crystal & space group & system & theory & remark & calculated band gap [eV] & lab value \\
\hline
MoW3Se7Te & P3m1 & - & PBEsol+DMFT & - & 0.8 & - \\
AuSbSn & R-3m, #166 & - & PBEsol & - & 0.0 & - \\
InSiTe3 & - & sheet, +1.5% biaxial strain in its plane & HSEsol & - & 1.4 & - \\
cesium technetium fluoride (Cs2TcF6) & P-3m1, #164 & applied [1-100]–[0001] shear of +0.75% & r²SCAN-L & - & 0.0 & - \\
InGa3P2Sb2 & I-4m2 & - & WC & - & 0.0 & - \\
Sr2CuO2ClBr & I4mm, #107 & - & GAM & - & 0.0 & - \\
intermetallic Pd6AuCu2Sn3 & Pmmm, #47 & (010)-plane biaxial strain: -1.5% & r2SCAN & - & 0.0 & - \\
ordered Sn0.5Ge0.5AuP2 & I-42m, #121 & - & rMS-RPBEl & - & 0.0 & - \\
H8N2ClF & F-43m, #216 & - & vdW-DF3-opt1 & - & 5.5 & - \\
gamma-GaSe & R3m & +2.4% uniaxial strain along [1-100] & HSE06+D3 & - & 1.6 & unstrained GaSe (R3m): band gap = 2.0 eV \\
lanthanum manganese rhodium boride (La2Mn4RhB4) & Fmmm, #69 & - & r2SCAN & - & 0.0 & - \\
delafossite copper gallium oxide & - & applied [1-100]–[0001] shear of +1.12% & GW (G0W0@HSE06) & - & 2.9 & unstrained CuGaO2 (R-3m): band gap = 2.55 eV (powder, optical absorption) \\
intermetallic CrAu5 & C2/m, #12 & +1% axial strain in the [001] direction & PBEsol & - & 0.0 & - \\
C54H58Sn2 & P-1, #2 & - & MGGAC & - & 0.8 & - \\
C10H2I2O2S2 & P21/c, #14 & pressure: 6 GPa & HSE12 & - & 0.9 & - \\
C10H8N6 & P21/c, #14 & - & HSE06+D3 & - & 4.0 & - \\
Ag2HgGeS2Se2 & Fmm2 & - & r²SCAN+D3(BJ) & - & 0.2 & - \\
Cd2Hg4S5Se & P3m1 & - & HSE06 & - & 0.7 & - \\
lead cadmium tin sulfide (Pb2Cd3SnS6) & P3m1, #156 & - & TM & - & 0.4 & - \\
B2 iron monoaluminide & - & (111)-plane biaxial strain: +0.8% & r²SCAN+SOC & - & 0.0 & unstrained FeAl (Pm-3m): band gap = 0 eV (metallic, no gap) \\
rock-salt cadmium sulfide & Fm-3m, #225 & - & HLE17 & - & 1.2 & CdS (P63mc): band gap = 2.45 eV (298 K) \\
Hf2Si3N5 & I4/mmm, #139 & - & PBEsol & - & 0.0 & - \\
intermetallic Cd2Al3 & P-3m1, #164 & - & optB86b-vdW & - & 0.0 & - \\
silver thallium zirconium sulfide (Ag3TlZrS4) & P-43m, #215 & (001)-plane biaxial strain: +1% & LDA & - & 1.6 & - \\
C10H10Cl2CdN6O2 & P-1, #2 & +2.4% (001) biaxial strain, out-of-plane dimension fixed & HSE06+D3 & - & 3.9 & - \\
Ni9Al2Si & P4/mmm & at 3 GPa & SCAN & - & 0.0 & - \\
Ta2MoS5Se & Cm, #8 & applied [100]–[010] shear of +3% & HSE06+D3(BJ) & - & 0.0 & - \\
RuCo2IrRh2Al6 & Pmm2, #25 & - & BLYP & - & 0.0 & - \\
Pd2GeSi & P21 & on the lattice of Ni2GeSi & LDA & - & 0.0 & - \\
CoNi7Si2Ge2 & Pm, #6 & - & r2SCAN & - & 0.0 & - \\
intermetallic Co2MnAl4 & I4mm, #107 & - & r2SCAN & not the ground state; doubtful & 0.0 & - \\
ordered PbS0.25Se0.25Te0.5 & Imma, #74 & ordered Imma structure with 46% unlike-atom pairs & HSE06 & - & 1.0 & - \\